Compound & Symmetry & Case & Method & Remark & Result & measured \\
\hline
monoclinic FeLi$_2$O$_3$ & Cc & double counting: following, kelvin: 600 & PBEsol+DMFT at 600 K & - & proportion of states on the magnetic ions at the poorer edge of the DMFT band gap, defined as 0 if the gap is absent or set by a broad band 42 % & - \\
hexagonal As$_2$S$_3$ & P6$_3$cm & - & vdW-DF-cx & - & layer exfoliation energy 20.9 meV/Å^2 & - \\
CsI & Fm-3m & - & DFT-r2SCAN & - & atomic volume 59.0 Å^3/atom & CsI (Pm-3m): volume = 47.62 Å³/atom (diffraction) \\
tetragonal NiK$_2$Br$_6$ & P4/mnc & - & DD-r2SCANH with spin-orbit coupling & - & computed energy band gap 0.96 eV & - \\
MoFeNi6 & P-6m2 & - & DFT-r2SCAN & - & ρ$_{calc}$ 9.30 g cm⁻³; formation energy ΔE$_{cp}$ relative to the most competing phases 75 meV per atom; cohesion energy 4.79 eV/atom; density of states at the Fermi level 0.69 per eV per atom & - \\
tetragonal Na$_7$O$_2$Cl$_3$ & I4/mmm & - & DFT-HSE06 & - & computed energy band gap 3.58 eV & - \\
rhombohedral Ga$_7$Li$_3$ & R-3m & - & DFT-r2SCAN & - & ρ$_{calc}$ 4.82 g cm⁻³; formation energy ΔE$_{cp}$ relative to the most competing phases 27 meV per atom; cohesion energy 2.70 eV/atom; density of states at the Fermi level 0.37 per eV per atom & - \\
tetragonal Ag$_5$NaF$_4$ & I4mm & - & DFT-HSE06 & - & total magnetic moment per atom 0.00 Bohr magnetons per atom & - \\
KSmGeSe4 & P21 & - & DFT-HSE06 & 4f levels left out & computed smallest direct band-gap energy E$_g$,dir 2.64 eV & band gap = 2.2 eV \\
MgNa3NbO5 & C2 & - & a learned potential, on a structure that the potential relaxed and DFT didn't & - & volume after relaxation with a machine-learning interatomic potential instead of DFT 11.22 Å^3/atom; E$_f$ (MLIP energy and geometry, not DFT-relaxed) -2.553 eV/atom; MLIP energy above competing phases (MLIP-relaxed structure, no DFT relaxation) 34 meV per atom & - \\
tetragonal Sc$_2$Ca$_2$CAs$_2$ & I4/mmm & - & r2SCAN+rVV10 & - & computed energy band gap 0.00 eV & - \\
monoclinic Y$_2$Te$_3$ & C2/m & - & DFT-HSE06 & - & computed energy band gap 0.27 eV & - \\
trigonal CoKO$_2$ & P3$_1$21 & - & r2SCAN linear response, mean field & - & molecular-field Néel point from a linear-response calculation 899 K & - \\
Mg2BN2H & C2/m & - & DFT-HSE06 & - & computed energy band gap 4.35 eV & - \\
trigonal IrMg$_2$BaH$_8$ & P-3m1 & - & DFT-r2SCAN & - & bulk modulus B 49 GPa & - \\
monoclinic Tc$_2$Ti$_2$Ba$_3$O$_{11}$ & C2/m & - & r2SCAN+U & - & atomic volume 12.8 Å^3/atom & - \\